Simulation summary

DFT (PBEsol) predicts that Hf3Si3N8 [Pm] (on the lattice of Ge3Si3N8) has a computed direct band gap of 1.619 eV.

DFT (r2SCAN) predicts that scheelite-type SmAsO<sub>4</sub> (remark: doubtful: it includes the strain energy of another functional's geometry) has a heat of formation of -2.45 eV per atom.

PET-OMat-S (machine-learned potential) predicts that CdMgSSe [Pmm2] has a cell volume per atom of 26.4 A^3/atom.

When unstrained FeCl2 (R-3m) is measured, the saturation moment per atom is 1.467 μB (single crystal, in a saturating field, 4.2 K, saturation magnetisation above the metamagnetic transition). WC predicts that FeCl<sub>2</sub> [C2/m] ([010] axis strained uniaxially by +1%) (remark: not the ground state) has a total magnetic moment per atom of 0.00 μB/atom.

DFT (r2SCAN) predicts that MgB [P63/mmc] has a density of electronic states g(E) within roughly 0.2 eV on either side of the Fermi level of 0.221 states/eV per atom and an average band velocity magnitude at E<sub>F</sub> of 11.20 10⁵ m/s.

As measured, unstrained GaP (phase not stated) has a band gap of 2.35 eV (indirect (X valley), Varshni Eg at 0 K). DFT (PBEsol) gives GaP [R-3m] (+1.5% biaxial strain in the (0001) plane) a computed energy gap of 0.83 eV.

rev-vdW-DF2 predicts that W<sub>3</sub>MoS<sub>5</sub>Se<sub>3</sub> [Pm] has a computed energy gap of 0.90 eV.

HSE06@PBE predicts that Li<sub>2</sub>TaPO<sub>6</sub> [P4/m] has a computed energy gap of 3.67 eV.